Calculated properties

r²SCAN run on Sc5As2 (Cmcm, orthorhombic) finished: volume = 20.5 Å³/atom
r2SCAN+rVV10 run on Ga(TeO3)(OH) (P21/m), (001) surface finished: ionization potential = 6.07 eV
r2SCAN+rVV10 run on KAgIn2S4 (I-42m, tetragonal) finished: density = 3.89 g/cm³, energy above competing phases = 113 meV/atom, cohesive energy = 3.45 eV/atom
an estimate of Ce³⁺'s light (PBEsol ΔSCF and a learned potential's force constants, scaled to measurement) run on LaOBr (I4/mmm) finished: estimated energy of Ce³⁺'s 5d-4f emission = 3.27 eV
HSE run on Be9C3N2 (P2/m) finished: theoretical least direct gap = 2.16 eV
r²SCAN run on FeCoBe4 (F-43m) finished: shear modulus = 159 GPa, Young's modulus = 357 GPa
HSE run on Cu2BeSiTe4 (Pmn2_1, orthorhombic) finished: magnetic moment = 0.00 μB/atom
r²SCAN run on Hf3ReOsHg2 (010) surface (Cmcm, orthorhombic) finished: surface energy = 0.58 J/m2
r2SCAN+U run on AlMoO3 (R-3) finished: shear modulus = 111 GPa, Young's modulus = 287 GPa
r2SCAN+rVV10 run on MoHg7SbP12 (P-3, trigonal) finished: volume = 22.6 Å³/atom
r²SCAN run on NaHf2TaN4 (01-18) surface (R-3m, rhombohedral) finished: work function = 2.58 eV
HSE run on ζ-diniobium pentoxide finished: theoretical least direct gap = 4.27 eV, theoretical band gap with spin-orbit coupling = 4.11 eV, density = 5.24 g/cm³, energy above competing phases = 20 meV/atom [experiment: density = 5.29 g/cm³ (B, X-ray); Nb2O5 (orthorhombic T-phase, Pbam): band gap = 3.42 eV (powder, UV-vis spectroscopy); Nb2O5 (phase not stated): band gap = 3.4 eV (n-type)]
r²SCAN run on Cr9S14 (P6/m) finished: mean surface energy of the equilibrium shape = 0.51 J/m², share of the equilibrium shape on its main form of face = 55 %, flatness of the equilibrium shape = 1, elongation of the equilibrium shape = 1.51, sphericity of the equilibrium shape = 0.92, formation energy of a 5 nm particle = -0.847 eV per atom
r²SCAN run on Hf24Ti7OsO64 (Cm, monoclinic) finished: density = 9.21 g/cm³, energy above competing phases = 46 meV/atom, cohesive energy = 7.48 eV/atom
DD-RSH-CAM, as a correction to r2SCAN run on K12SiTe3F10 (110) surface (Im-3m, cubic) finished: ionisation energy by DD-RSH-CAM at the most stable face = 3.66 eV, electron affinity by DD-RSH-CAM = -1.26 eV
r²SCAN run on Ba3MgSi2O8 (P-3, trigonal) finished: magnetic moment = 0.00 μB/atom
r²SCAN run on Re6C2N (P-62m, hexagonal) finished: volume = 11.5 Å³/atom
r2SCAN+rVV10 run on indium sesquiselenide (Fddd, orthorhombic) finished: formation energy = -0.65 eV/atom [experiment: In2Se3 (phase not stated): formation enthalpy = -345.6 kJ/mol (298 K)]
r2SCAN+rVV10 run on CsNdS2 (R-3m) (remark: 4f levels left out) finished: theoretical least direct gap = 2.78 eV
r2SCAN+rVV10 run on ScGaS3 (R3m, rhombohedral) finished: formation energy = -1.50 eV/atom
r2SCAN+rVV10 run on Cs2CuVTe4 (Fddd, orthorhombic) finished: theoretical least direct gap = 0.81 eV
r²SCAN run on MnHfO3 (R-3, rhombohedral) finished: largest atomic moment = 4.17 μB, magnetisation = 0.00 T, lead of parallel spins over the best other order = -18 meV per magnetic atom
r²SCAN run on KBa7Hf8N16 (R-3m), neutral N vacancy finished: change of the net moment by a vacancy = 0.00 μB
HSE run on LaLu2O3N (Pnma, orthorhombic) finished: theoretical least direct gap = 2.61 eV, theoretical band gap with spin-orbit coupling = 2.61 eV
r²SCAN run on CaIr2C (P4/mmm) finished: magnetic moment = 0.00 μB/atom
r2SCAN+U run on AlMoO5 (110) surface (C2/c, monoclinic), on: anion finished: adsorption energy of H on an anion = -3.01 eV
r2SCAN+rVV10 run on marcasite-type RuSb2 (Pnnm) finished: theoretical band gap = 0.15 eV [experiment: band gap = 0.3 eV (powder, 300 K, thermal activation of conductivity)]
r²SCAN run on CsLuW2O8 (P-3m1, trigonal) finished: electron self-trapping energy = 0.80 eV, depth of the self-trapped electron's level = 2.29 eV, depth of the level of an electron self-trapped on W = 2.29 eV
GGA-PBEsol run on TiSi2-type titanium digermanide (311) surface finished: work function = 4.29 eV
r2SCAN+rVV10, against HSE06's band edges run on Ag2CdSiTe3Se (Cm, monoclinic), Sb incorporated on the Te sublattice finished: defect's deepest level, from the nearer band edge = 0.48 eV, defect's acceptor level, above the valence-band top = 0.48 eV, defect's classical barrier to capture = 0.54 eV, peak energy of the acceptor's emission = 0.53 eV
r²SCAN run on Ba3TiSnS7 (P6_3, hexagonal) finished: theoretical band gap = 0.92 eV
r²SCAN run on Hf3InB5 (P-6m2, hexagonal) finished: volume = 12.0 Å³/atom